DFT results

| crystal | symmetry | system | method | result | measured |
|---|---|---|---|---|---|
| B33 NiTi | Cmcm | - | r2SCAN | unit-cell edge length a 2.898 angstrom; lattice constant b 9.373 angstrom; cell length c 3.980 angstrom; crystal density 6.547 g cm⁻³; average nearest-neighbor distance ⟨dNN⟩ 2.519 angstrom; shortest center-to-vertex distance in the Ni coordination polyhedron 2.519 angstrom | NiTi (austenite, Pm-3m): density = 6.45 g/cm³ |
| La2S2Te | No. 71 | - | r2SCAN | unit-cell edge length a 4.513 angstrom; lattice constant b 5.524 angstrom; cell length c 14.52 angstrom; crystal density 4.307 g cm⁻³; average nearest-neighbor distance ⟨dNN⟩ 2.947 angstrom; average distance between Te and its 4 nearest neighbours 3.258 angstrom | - |
| PtTa | No. 63 | under biaxial strain of -1.5% in the (010) plane | r2SCAN | unit-cell edge length a 2.760 angstrom; lattice constant b 10.51 angstrom; cell length c 4.503 angstrom; crystal density 19.13 g cm⁻³; average nearest-neighbor distance ⟨dNN⟩ 2.757 angstrom; shortest center-to-vertex distance in the Ta coordination polyhedron 2.757 angstrom | - |
| CH3Cl | No. 36 | under 3 GPa | HSE06+D3 | unit-cell edge length a 5.916 angstrom; lattice constant b 4.733 angstrom; cell length c 7.084 angstrom; crystal density 1.690 g cm⁻³; average nearest-neighbor distance ⟨dNN⟩ 1.220 angstrom; shortest center-to-vertex distance in the Cl coordination polyhedron 1.766 angstrom | - |
| La2AsBi | No. 166 | - | r2SCAN | unit-cell edge length a 4.529 angstrom; cell length c 22.41 angstrom; crystal density 7.029 g cm⁻³; average nearest-neighbor distance ⟨dNN⟩ 3.175 angstrom | - |
| BeCaPH | No. 156 | - | r2SCAN | unit-cell edge length a 3.766 angstrom; cell length c 4.410 angstrom; crystal density 2.485 g cm⁻³; average nearest-neighbor distance ⟨dNN⟩ 1.846 angstrom | - |
| ZnCdLi2P2 | No. 160 | - | r2SCAN | unit-cell edge length a 4.172 angstrom; cell length c 20.51 angstrom; crystal density 4.087 g cm⁻³; average nearest-neighbor distance ⟨dNN⟩ 2.498 angstrom | - |
| In2Ag2Se3Te | No. 5 | - | HSE06 | unit-cell edge length a 13.57 angstrom; lattice constant b 6.229 angstrom; cell length c 6.294 angstrom; crystal density 5.662 g cm⁻³; average nearest-neighbor distance ⟨dNN⟩ 2.649 angstrom; lattice angle β of the conventional cell 116.8 ° | - |
| wurtzite BeO | - | - | r2SCAN | unit-cell edge length a 2.694 angstrom; cell length c 4.376 angstrom; crystal density 3.019 g cm⁻³; average nearest-neighbor distance ⟨dNN⟩ 1.645 angstrom; average distance between Be and its 4 nearest neighbours 1.647 angstrom | a = 2.698 Å, density = 3.03 g/cm³ (293 K) |
| Cr4MnMgSe8 | No. 216 | - | r2SCAN | unit-cell edge length a 10.69 angstrom; crystal density 5.002 g cm⁻³; average nearest-neighbor distance ⟨dNN⟩ 2.532 angstrom | - |
| Al5P2As3 | Cm | - | r2SCAN | unit-cell edge length a 13.13 angstrom; lattice constant b 3.958 angstrom; cell length c 9.693 angstrom; crystal density 3.195 g cm⁻³; average nearest-neighbor distance ⟨dNN⟩ 2.399 angstrom; lattice angle β of the conventional cell 119.5 ° | - |
| AlGaN2 | No. 166 | under 4.5 GPa | r2SCAN | unit-cell edge length a 2.905 angstrom; cell length c 14.24 angstrom; crystal density 5.967 g cm⁻³; average nearest-neighbor distance ⟨dNN⟩ 2.040 angstrom; shortest center-to-vertex distance in the N coordination polyhedron 2.026 angstrom; maximum distance from N to its first-shell neighbors 2.085 angstrom | - |
| AlScN2 | No. 141 | under biaxial strain of -4.5% in the (110) plane | HSE06 | unit-cell edge length a 4.325 angstrom; cell length c 7.973 angstrom; crystal density 4.462 g cm⁻³; average nearest-neighbor distance ⟨dNN⟩ 1.942 angstrom; shortest center-to-vertex distance in the Sc coordination polyhedron 2.096 angstrom; maximum distance from Sc to its first-shell neighbors 2.165 angstrom | - |
| Cd5STe4 | R3m | +0.8% uniaxial strain along [1-100] | HSE06 | unit-cell edge length a 4.570 angstrom; cell length c 55.63 angstrom; crystal density 5.500 g cm⁻³; average nearest-neighbor distance ⟨dNN⟩ 2.751 angstrom; shortest center-to-vertex distance in the Cd coordination polyhedron 2.549 angstrom; maximum distance from Cd to its first-shell neighbors 2.838 angstrom | - |
| Zr2CoIr3In2 | C222 | +2% biaxial strain in the (010) plane | r2SCAN | unit-cell edge length a 6.224 angstrom; lattice constant b 7.002 angstrom; cell length c 6.227 angstrom; crystal density 12.82 g cm⁻³; average nearest-neighbor distance ⟨dNN⟩ 2.801 angstrom; shortest center-to-vertex distance in the Ir coordination polyhedron 2.789 angstrom | - |
| HgSbP | No. 156 | - | rVV10 | unit-cell edge length a 3.801 angstrom; cell length c 7.057 angstrom; crystal density 6.645 g cm⁻³; average nearest-neighbor distance ⟨dNN⟩ 2.890 angstrom | - |
| PtNb2S4Se2 | C2/m | - | r2SCAN+D3(BJ) | unit-cell edge length a 12.17 angstrom; lattice constant b 3.308 angstrom; cell length c 9.936 angstrom; crystal density 6.110 g cm⁻³; average nearest-neighbor distance ⟨dNN⟩ 2.424 angstrom; lattice angle β of the conventional cell 115.0 ° | - |
| SrCaS2 | P4/mmm | - | r2SCAN | unit-cell edge length a 4.165 angstrom; cell length c 5.888 angstrom; crystal density 3.118 g cm⁻³; average nearest-neighbor distance ⟨dNN⟩ 2.944 angstrom; shortest center-to-vertex distance in the Sr coordination polyhedron 2.944 angstrom; maximum distance from Sr to its first-shell neighbors 2.945 angstrom | - |
| RhNaRb2I4Br2 | No. 12 | - | r2SCAN | unit-cell edge length a 13.43 angstrom; lattice constant b 7.926 angstrom; cell length c 7.311 angstrom; crystal density 4.161 g cm⁻³; average nearest-neighbor distance ⟨dNN⟩ 2.817 angstrom; lattice angle β of the conventional cell 98.64 ° | - |
| dehydroxylated pyrophyllite (Al2Si4O11) | No. 2 | - | r2SCAN+D3(BJ) | unit-cell edge length a 5.180 angstrom; lattice constant b 5.186 angstrom; cell length c 9.388 angstrom; crystal density 2.614 g cm⁻³; average nearest-neighbor distance ⟨dNN⟩ 1.628 angstrom; shortest center-to-vertex distance in the Si coordination polyhedron 1.608 angstrom | a = 5.191 Å (powder X-ray diffraction, on the paper's own axes) |
| Zr2Hf3Sc | No. 189 | - | r2SCAN | unit-cell edge length a 5.592 angstrom; cell length c 5.078 angstrom; crystal density 9.211 g cm⁻³; average nearest-neighbor distance ⟨dNN⟩ 3.147 angstrom | - |
| AlB2P3 | P3m1 | - | HSE06 | unit-cell edge length a 3.393 angstrom; cell length c 8.593 angstrom; crystal density 2.743 g cm⁻³; average nearest-neighbor distance ⟨dNN⟩ 2.023 angstrom; shortest center-to-vertex distance in the Al coordination polyhedron 2.227 angstrom; maximum distance from Al to its first-shell neighbors 2.371 angstrom | - |
| rock-salt InP | Fm-3m | - | r2SCAN | unit-cell edge length a 5.495 angstrom; crystal density 5.835 g cm⁻³; average nearest-neighbor distance ⟨dNN⟩ 2.748 angstrom; shortest center-to-vertex distance in the P coordination polyhedron 2.748 angstrom; maximum distance from P to its first-shell neighbors 2.748 angstrom | InP (cubic, F-43m): density = 4.79 g/cm³ |
| SrSiO3 | Pm-3m | - | r2SCAN | unit-cell edge length a 3.662 angstrom; crystal density 5.534 g cm⁻³; average nearest-neighbor distance ⟨dNN⟩ 1.983 angstrom; shortest center-to-vertex distance in the Sr coordination polyhedron 2.590 angstrom; maximum distance from Sr to its first-shell neighbors 2.590 angstrom | SrSiO3 (hexagonal SrSiO3): density = 3.65 g/cm³ (single crystal) |